DFT results

compound; symmetry; system; method; calculated lowest direct band-gap energy E_dir [eV]; experimental value
MgZnO2; R-3m; -0.8% uniaxial strain along [1-100]; GGA-PBEsol; 2.871; MgZnO2 (alloy, P63mc): band gap = 4.5 eV (film)